IrSi (space group P4/nmm) was studied in MS1, where its average volume per atom equals 13.7 Å3/atom. As measured, IrSi (Pnma) has a volume of 13.99 Å³/atom (diffraction).